Computed values

crystal; symmetry; case; functional; remark; result; experiment
SnBiSbS4; -; 2D form; HSE06@PBE; -; calculated band gap 1.01 eV; -
CoNiIn2; P4/mmm; +2% biaxial strain in the (100) plane; PET-OMat-S (machine-learned potential); -; volume 15.7 Å3/atom; -
wurtzite SiGe; P63mc; -; PET-OMat-S (machine-learned potential); -; volume 22.0 Å3/atom; -
In2GaAlAs4 (indium gallium aluminum arsenide); P-4m2; -; PBE+D3; -; volume 26.0 Å3/atom; -
CuGaW2O8; P2; -2% uniaxial strain along [100]; DFT-PBE; -; "lattice parameter a 4.575 Å; b lattice parameter 5.768 Å; unit-cell parameter c 5.017 Å; density 7.889 g/cm³; mean nearest-neighbour distance 1.901 Å; distance from oxygen to the closest atom in its first coordination shell 1.826 Å"; -
CuBiSCl2; Cmcm; -; PBE+D3; -; calculated band gap 0.68 eV; band gap 1.25 eV (orthorhombic Cmcm, powder, UV-vis-NIR diffuse reflectance)
Mn2S3; R-3c; -; DFT-HSE06; -; highest spin moment of any atom 3.486 μB; -
NiTi; P4/mmm; -; DFT-PBEsol; -; "DOS within ~0.2 eV of E_F 1.394 states/eV per atom; Fermi velocity averaged over the Fermi surface 3.214 10⁵ m/s"; -
w-BN; P63mc; -2.4% uniaxial strain along [1-100]; DFT-PBEsol; -; hole effective mass m_h* harmonically averaged over directions 0.676 m_e; -
PtCoSi (platinum cobalt silicide); Pm; -; DFT-r2SCAN; -; "DOS within ~0.2 eV of E_F 0.426 states/eV per atom; spin polarisation of the electronic states near the Fermi level -50.15 %; highest spin moment of any atom 1.352 μB"; -
Hf2SSe2Te; -; 2D form, using the Pt2SSe2Te cell parameters; PBE+D3(BJ); -; DOS within ~0.2 eV of E_F 0.168 states/eV per atom; -
PbZrO3 (lead zirconium oxide); P4mm; -; DFT-PBEsol; -; min. optical phonon freq. at Γ (imag. as negative) -60.31 cm-1; -
Ni3Pd; Fm-3m; -; DFT-PBE; -; volume 12.2 Å3/atom; -
intermetallic BaNiSn4; Pnma; -; DFT-PBE; -; volume 28.6 Å3/atom; -
TiO2(B); C2/m; +3% biaxial strain in the (001) plane, other dimensions held; DFT-PBEsol; -; CBM effective mass 2.50 m_e; unstrained TiO2 (anatase, I41/amd): electron mass 1 m_e (approximate)
H2ZnSO5; P-1; -3.6% biaxial strain in the (100) plane; PET-MAD-S 1.6 (machine-learned potential); doubtful; "strain energy 17.94 meV/atom; average of the two in-plane principal stresses (tension taken as positive) -5.298 GPa"; -